{"formula": "Ba3Sn2O7", "sg": "I4/mmm", "xc": "optB88-vdW", "calculated Eg^dir [eV]": 2.081}
{"formula": "Cd2SeTe", "sg": "R3m", "xc": "HSE03", "calculated Eg^dir [eV]": 0.914}
{"formula": "scheelite-type BaWO4", "sg": "I41/a", "xc": "GGA-PBEsol", "calculated Eg^dir [eV]": 4.652}
{"formula": "rhombohedral Al4C3", "case": "+3% [0001] uniaxial strain", "xc": "r²SCAN", "calculated Eg^dir [eV]": 2.347}
{"formula": "InS", "sg": "P-6m2", "case": "on the lattice of InSe", "xc": "PBE0", "calculated Eg^dir [eV]": 1.680, "experiment": "unstrained InS (β, orthorhombic): smallest direct gap = 2.58 eV"}
{"formula": "AlB2N3", "sg": "Amm2", "xc": "PBE+D3(BJ)", "calculated Eg^dir [eV]": 2.650}
{"formula": "BiSbSe3", "case": "2D slab, isotropic in-plane strain of +1.2%", "xc": "GGA-PBEsol", "calculated Eg^dir [eV]": 0.775}
{"formula": "B1 KH", "xc": "GW (G0W0 from PBE)", "calculated Eg^dir [eV]": 6.096}
{"formula": "chalcopyrite ZnSiAs2", "sg": "I-42d", "xc": "HSE06@PBE", "calculated Eg^dir [eV]": 1.635, "experiment": "smallest direct gap = 2.12 eV (300 K, reflectance spectra)"}
{"formula": "LiBaLaTeO6", "sg": "F-43m", "case": "at 8 GPa", "xc": "GGA-PBEsol", "calculated Eg^dir [eV]": 3.638}
{"formula": "Rb2Se3", "sg": "Cmc21", "case": "-2.25% [010] uniaxial strain", "xc": "HSE06@PBE", "calculated Eg^dir [eV]": 1.383}
{"formula": "InSc3O6", "sg": "Pm", "case": "at 8 GPa", "xc": "GW (G0W0 from PBEsol)", "calculated Eg^dir [eV]": 4.363}
{"formula": "Ga2AsCl", "sg": "Pmn21", "case": "+2% biaxial strain in the (001) plane", "xc": "GW (G0W0 from PBE)", "calculated Eg^dir [eV]": 1.376}
{"formula": "naquite (FeSi)", "case": "biaxially strained by +1% in the (111) plane", "xc": "GW (G0W0 from PBE)", "remark": "doubtful: the step to a band edge, which was taken from another method's bands, may not hold here", "calculated Eg^dir [eV]": 0.178, "experiment": "unstrained FeSi (cubic FeSi (B20), P213): smallest direct gap = 0.07 eV (single crystal, 7 K, spectroscopic ellipsometry)"}
{"formula": "In2AlP2As", "sg": "P3m1", "case": "at 1.5 GPa", "xc": "HSE06@PBE", "calculated Eg^dir [eV]": 1.453}
{"formula": "GeSi7", "sg": "Pmm2", "xc": "HSE", "calculated Eg^dir [eV]": 1.256}
{"formula": "Ba2ZrTiO6", "sg": "Fm-3m", "case": "biaxially strained by -1% in the (001) plane", "xc": "HSE03", "calculated Eg^dir [eV]": 3.677}
{"formula": "cubic AlLaO3", "sg": "Pm-3m", "case": "+1% uniaxial strain along [110]", "xc": "GGA-PBEsol", "calculated Eg^dir [eV]": 3.412, "experiment": "unstrained AlLaO3 (perovskite, R-3c): band gap = 5.6 eV"}
{"formula": "stishovite (SiO2)", "sg": "P42/mnm", "case": "at 4 GPa", "xc": "PBE0@PBE", "calculated Eg^dir [eV]": 8.654, "experiment": "SiO2 (P42/mnm) at ambient pressure: optical gap = 8.75 eV (single crystal, 290 K, optical absorption threshold)"}
{"formula": "AlN", "case": "sheet, +0.8% uniaxial strain along a shortest lattice vector", "xc": "LDA", "calculated Eg^dir [eV]": 3.612}
{"formula": "In4Al2P3As3", "sg": "Pmm2", "case": "-3% biaxial strain parallel to (001), zero out-of-plane strain", "xc": "r2SCAN+D3(BJ)", "calculated Eg^dir [eV]": 1.475}
{"formula": "KCaCO3F", "sg": "P-6m2", "case": "+1% biaxial strain in the (0001) plane", "xc": "HSE06@PBE", "calculated Eg^dir [eV]": 6.157}
{"formula": "CaZrO3", "sg": "Cm", "xc": "WC", "calculated Eg^dir [eV]": 3.090}
{"formula": "TiO2", "sg": "Fm-3m", "case": "in the HfO2 lattice", "xc": "HSE", "calculated Eg^dir [eV]": 2.948, "experiment": "unstrained TiO2 (anatase, I41/amd): smallest direct gap = 3.5 eV"}
{"formula": "ideal β-cristobalite GeO2", "xc": "PBE+D3(BJ)", "calculated Eg^dir [eV]": 2.381, "experiment": "GeO2 (rutile, P42/mnm): band gap = 4.68 eV (10 K, optical absorption)"}
{"formula": "WZ GaAs", "xc": "B3LYP", "calculated Eg^dir [eV]": 1.691, "experiment": "GaAs (F-43m): band gap = 1.42 eV (300 K, bulk)"}
{"formula": "Sc3Ga3WO12", "sg": "R3", "xc": "mBJ", "calculated Eg^dir [eV]": 4.301}
{"formula": "villiaumite (NaF)", "case": "+2% axial strain along [110] at fixed cross-section", "xc": "PBE0@PBE", "calculated Eg^dir [eV]": 8.886, "experiment": "unstrained NaF (Fm-3m): band gap = 11.5 eV"}
{"formula": "ScAl3N4", "sg": "Pm", "xc": "HSE", "calculated Eg^dir [eV]": 5.066}
{"formula": "TeO3", "sg": "R-3c", "case": "at 5 GPa", "xc": "GW (G0W0 from PBE)", "calculated Eg^dir [eV]": 2.804}
{"formula": "ZnSiN2", "sg": "P3m1", "case": "-1.6% [1-100] uniaxial strain", "xc": "HSE06@PBE", "calculated Eg^dir [eV]": 2.207}
{"formula": "WS2", "case": "2D slab, in-plane uniaxial ε = +3.2%, ⊥ shortest lattice translation", "xc": "GGA-PBE", "calculated Eg^dir [eV]": 1.640}